First-principles data

* ruthenium iridium germanide RuIrGe2 (Pmc21): HSE06 hybrid DFT formation energy per atom -0.4 eV per atom
* NbPdGe (I4mm): r2SCAN meta-GGA cell volume per atom 16 Å^3/atom
* ordered InAs0.8P0.2 (Imm2): r²SCAN+D3(BJ) m_h* (harmonic average over directions) 0.070 m_0
* wurtzite zinc selenide, +1% biaxial strain parallel to (11-20): DFT-LDA cell volume per atom 22 Å^3/atom; vs expt.: unstrained ZnSe (P63mc): volume 22.39 Å³/atom (diffraction)
* Ru5Ir intermetallic (P-62m): r2SCAN meta-GGA cell volume per atom 14 Å^3/atom
* indium gallium aluminum nitride In2Ga2AlN5 (Imm2): r2SCAN meta-GGA cell volume per atom 13 Å^3/atom
* AsMgPPb (I212121): r2SCAN meta-GGA calculated minimum direct energy gap 0.475 eV
* Ga2Na2O2SSe (Pm), +1% biaxial strain parallel to (001): r2SCAN meta-GGA lowest Γ-point phonon frequency excluding acoustic modes (imaginary reported as negative) 76.48 1/cm, ⟨ε_∞⟩ 3.712, n_∞ (orientational average) 1.927
* PtAu2In intermetallic (I-4m2): r2SCAN meta-GGA cell volume per atom 17 Å^3/atom
* hafnium silicide Hf3Si2 (P4/mbm), -3% biaxial strain parallel to (110): OFR2 DOS near E_F (about ±0.2 eV) 0.656 states/eV per atom, strain energy 30.50 meV atom⁻¹, mean in-plane normal stress in the tension-positive convention -9.391 GPa
* As3In6P2Sb (P3m1): GFN1-xTB (tight binding) (remark: without LO-TO splitting) highest phonon wavenumber at q = 0 (without LO–TO splitting) 338 1/cm
* NbCu2 (P6/mmm), at 12 GPa: HSE06 hybrid DFT DOS near E_F (about ±0.2 eV) 0.185 states/eV per atom, average electron speed at the Fermi level 7.235 10⁵ m/s
* gold niobium selenide Au3NbSe4 (P-43m): r2SCAN meta-GGA (remark: without LO-TO splitting) highest phonon wavenumber at q = 0 (without LO–TO splitting) 265 1/cm
* InS (R-3m), +3% shear strain between [11-20] and [0001]: r²SCAN+D3(BJ) strain energy 0.777 meV atom⁻¹, shear stress component 0.311 GPa
* InAl4P5 (Imm2): r2SCAN meta-GGA formation energy per atom -0.7 eV per atom
* TlCoCl3 (thallium cobalt trichloride) (P63/mmc): PET-OMat-S (machine-learned potential) lowest Γ-point phonon frequency excluding acoustic modes (imaginary reported as negative) -27.38 1/cm
* potassium calcium bismuth iodide KCaBiI6 (P312): PBEsol+D3 (remark: doubtful) m_h* (harmonic average over directions) 2.177 m_0
* WN (tungsten mononitride) (P-62m): HSE06 hybrid DFT DOS near E_F (about ±0.2 eV) 0.627 states/eV per atom
* ordered Mg0.25Zn0.75Se (Amm2): r2SCAN meta-GGA cell volume per atom 25 Å^3/atom
* LiNbIrGa intermetallic (F-43m): PET-MAD-S 1.6+D3(BJ) (machine-learned potential) cell volume per atom 14 Å^3/atom
* CdRhPdZn (F-43m): HSE06 hybrid DFT cell volume per atom 15 Å^3/atom
* CdHgSeTe (R3m), +2% biaxial strain in the (0001) plane: r2SCAN meta-GGA lowest Γ-point phonon frequency excluding acoustic modes (imaginary reported as negative) 19.59 1/cm
* χ-Co3W, -3% strain applied along the [0001] axis: PET-OMat-S (machine-learned potential) (remark: without LO-TO splitting) highest phonon wavenumber at q = 0 (without LO–TO splitting) 335 1/cm
* GePbTe4 (I422), (001)-plane biaxial strain: +1%, cell clamped out of plane: DFT-LDA DOS near E_F (about ±0.2 eV) 0.228 states/eV per atom, strain energy 2.234 meV atom⁻¹, mean in-plane normal stress in the tension-positive convention 1.222 GPa
* manganese carbide Mn2C (Pnnm): r2SCAN meta-GGA magnetic moment 1.8 Bohr magnetons per atom
* Cd2Mg2SeTe3 (Pmm2): r2SCAN meta-GGA ρ_calc 4.676 g/cc, average nearest-neighbour interatomic distance 2.710 angstrom, a 4.535 angstrom, b lattice parameter 9.077 angstrom, cell parameter along the c axis 6.343 angstrom, mean distance between the magnesium site and the 4 closest atoms 2.744 angstrom
* TiTa4 (R-3m), -2.4% biaxial strain in the (0001) plane: HISS calculated VBM–CBM gap 0.0 eV
* B19 AuTi (Pmma), +0.5% biaxial strain parallel to (001): HSE06 hybrid DFT lowest Γ-point phonon frequency excluding acoustic modes (imaginary reported as negative) 74.37 1/cm
* trigonal cesium bismuth bromide, -1.5% biaxial strain parallel to (0001): HSE06 hybrid DFT cell volume per atom 40 Å^3/atom; vs expt.: unstrained Cs3Bi2Br9 (P-3m1): volume 38.79 Å³/atom (diffraction)
* Mg2GeO4 (magnesium orthogermanate) (I-42m): AM05 lowest Γ-point phonon frequency excluding acoustic modes (imaginary reported as negative) 206.7 1/cm
* CuPSe (Pnma): OFR2 DOS near E_F (about ±0.4 eV) 0.202 states/eV per atom
* BiNO2F6 (Cmmm): rVV10 electron effective mass 0.86 m_0